1. lanthanum orthovanadate (LaVO₄) (#88): DFT-PBEsol compression modulus 136 GPa; vs experiment: LaVO4 (P21/c): bulk modulus 99 GPa (equation of state)
2. Ni4Cu5In3 (P3m1): DFT-r2SCAN crystal density 9.383 g cm⁻³, mean NN distance 2.569 Å, a-axis length 4.209 Å, c 10.34 Å, mean bond length between the In site and its 8 nearest neighbours 2.581 Å
3. Se₄SnTl₂Zn (#121): HSE12 calculated bandgap 1.33 eV
4. Ca₂LuO₈Y₃ (#8): DFT-r2SCAN ΔH_f -3.67 eV/atom
5. BaAgAlF6 (P312): DFT-r2SCAN cell volume per atom 16.2 Å3/atom
6. Ni2AuCuSn4 (P312): PET-OMat-S (machine-learned potential) speed of sound (shear waves, polycrystal) 1.927 km s⁻¹, Debye temperature from elastic wave velocities 240.3 K
7. CuEuFS (#129): DFT-PBEsol cell volume per atom 15.6 Å3/atom; vs experiment: volume 16.85 Å³/atom (diffraction)
8. HgMn₃S₂Se₂ (#160): DFT-HSE06 maximum local spin moment 4.548 μB
9. HgMgMn₂STe₃ (#6): MVS (remark: not the ground state) maximum local spin moment 4.469 μB
10. C₁₂H₁₀Cl₂HgN₂O₄ (#2), -1.5% biaxial strain in the (001) plane: r2SCAN+D3(BJ) (remark: doubtful) orientationally averaged effective hole mass (harmonic average) 2.097 m_e
11. AlAuSr₂ (#38): HSEsol cell volume per atom 31.2 Å3/atom
12. ordered PtGe₀.₅Si₀.₅ (#129): PET-OMat-S (machine-learned potential) ΔH_f -0.49 eV/atom
13. Fe₂Ga₅Sr (#71): HSE12s density of states within about 0.2 eV of the Fermi energy 0.305 states/eV per atom, DOS spin polarization near E_F -12.88 %, maximum local spin moment 3.052 μB
14. C₂TaW (#44), on the lattice of TaWN2: AM05 density of states within about 0.2 eV of the Fermi energy 0.590 states/eV per atom
15. Hf₃PtS₂Se₆ (#10), -1% uniaxial strain along [010]: rev-vdW-DF2 E_strained − E_unstrained 0.983 meV per atom, uniaxial tensile stress (negative in compression) -1.295 GPa
16. Ga4NP2Sb (P3m1): mBEEF ΔH_f -0.14 eV/atom